Calculated properties

GaAgTe₂ (P4̄m2, tetragonal) was studied in PET-OMat-S (machine-learned potential), where its elastic tensor component C44 equals 22.29 GPa, its Poisson's ratio (Voigt–Reuss–Hill average) equals 0.324, its longitudinal sound velocity vl (polycrystalline) equals 3.285 km/s, its transverse sound velocity vt of the polycrystalline aggregate equals 1.675 km/s and its Debye temperature derived from elastic moduli equals 176.4 K. Experimentally, GaAgTe2 (I-42d) has a longitudinal speed of sound of 2.99 km/s. Experimentally, GaAgTe2 (chalcopyrite, I-42d) has a Debye temperature of 212 K.